Crystal & Space group & Functional & Result & experiment \\
\hline
Ba$_{2}$MnSbO$_{6}$ & R$\bar{3}$m, No. 166 & r2SCAN+U & computed E$_{g}$ 1.36 eV & - \\
YCu$_{3}$Te$_{3}$ & R$\bar{3}$, No. 148 & r2SCAN+rVV10 & volumetric mass density 6.71 g/cm³; energy above the convex hull of competing phases 45 meV/atom; cohesive energy of the solid 4.06 eV per atom & YCu3Te3 (trigonal, P-3): density = 6.3 g/cm³ (X-ray) \\
Ba$_{2}$TaMoO$_{6}$ & P$\bar{6}$m2, No. 187 & r2SCAN & volumetric mass density 7.33 g/cm³; energy above the convex hull of competing phases 70 meV/atom; cohesive energy of the solid 6.39 eV per atom & - \\
TlOCl & R-3m & r2SCAN & net magnetization 0.00 μB per atom & - \\
MgC$_{2}$N$_{4}$H$_{2}$ & P$\bar{4}$, No. 81 & PBE & net magnetization 0.00 μB per atom & - \\
α-GeTe & R3m & r2SCAN & shear modulus of elasticity 23.9 GPa; Young modulus 57 GPa & shear modulus = 23.4 GPa (ultrasonic pulse-echo time of flight), Young's modulus = 50.9 GPa (resonant ultrasound spectroscopy at room temperature) \\
orthorhombic barium fluoride & Pnma, No. 62 & HSE06 & computed E$_{g}$ 9.14 eV & BaF2 (fluorite, Fm-3m): band gap = 10.59 eV (low temperature) \\
Eu$_{2}$H$_{3}$S$_{3}$Cl & Pm, No. 6 & r2SCAN & volumetric mass density 3.82 g/cm³; energy above the convex hull of competing phases 56 meV/atom; cohesive energy of the solid 3.70 eV per atom & - \\
PbCu$_{2}$S$_{2}$ & I4/mmm, No. 139 & HSE06 with spin-orbit coupling & difference between the direct and fundamental band gaps (HSE06+SOC) 0.29 eV; HSE06 band gap reduction due to spin-orbit coupling 0.36 eV & - \\
K$_{2}$Na$_{3}$V$_{5}$O$_{10}$ & R$\bar{3}$m, No. 166 & r2SCAN & volumetric mass density 4.23 g/cm³; cohesive energy of the solid 5.18 eV per atom & - \\
LiFe$_{3}$O$_{6}$ & R3, No. 146 & r2SCAN & largest site-resolved magnetic moment 3.63 μ_B; net magnetization 0.00 T; E(lowest non-FM order) − E(FM) -191 meV per magnetic atom & - \\
zircon-type praseodymium chromate(V) & - & r2SCAN+U & volume 14.7 Å³ per atom & volume = 14.45 Å³/atom (diffraction) \\
cesium nonachlorodibismuthate & R$\bar{3}$m, No. 166 & r2SCAN+rVV10 & volume 32.2 Å³ per atom & - \\
half-Heusler ScAuSn & - & PBE & formation energy from the elements -0.77 eV per atom & - \\
Tl$_{2}$HgBr$_{4}$ & Pbam, No. 55 & HSE06 & computed E$_{g}$ 2.65 eV & - \\
titanite-type MnSi$_{2}$O$_{5}$ & - & r2SCAN+U & volume 9.7 Å³ per atom & - \\
ThCr2Si2-type LaNi$_{2}$As$_{2}$ & - & r2SCAN & volumetric mass density 7.77 g/cm³; cohesive energy of the solid 4.69 eV per atom; electronic density of states at the Fermi level N(E$_{F}$) 0.50 per eV per atom & - \\
Li$_{3}$Cr$_{2}$SiF$_{12}$ & Fddd, No. 70 & r2SCAN+U & formation energy from the elements -3.11 eV per atom & - \\
CsCuF$_{4}$ & I4/mcm, No. 140 & r2SCAN & reaction energy for F$_{2}$ evolution 0.90 eV per molecule; mass of F$_{2}$ liberated in step 1 per unit mass of starting material 2.3 % & - \\
LiCu$_{2}$AsSe$_{4}$ & I$\bar{4}$, No. 82 & r2SCAN+rVV10 & volume 21.6 Å³ per atom & - \\
C$_{7}$H$_{5}$N$_{3}$S$_{2}$ & P1, No. 1 & PBE+D3 & formation energy from the elements 0.18 eV per atom & - \\
Ca3Mg3Sb4 & P63mc & r2SCAN & volume 29.1 Å³ per atom & - \\
KCl$_{2}$ & C2/m, No. 12 & r2SCAN & volumetric mass density 1.90 g/cm³; energy above the convex hull of competing phases 10 meV/atom; cohesive energy of the solid 2.68 eV per atom & - \\
TiFe & Pm$\bar{3}$m, No. 221 & PBE & formation energy from the elements -0.43 eV per atom & formation enthalpy = -0.233 eV per atom (at 298 K, by solution calorimetry) \\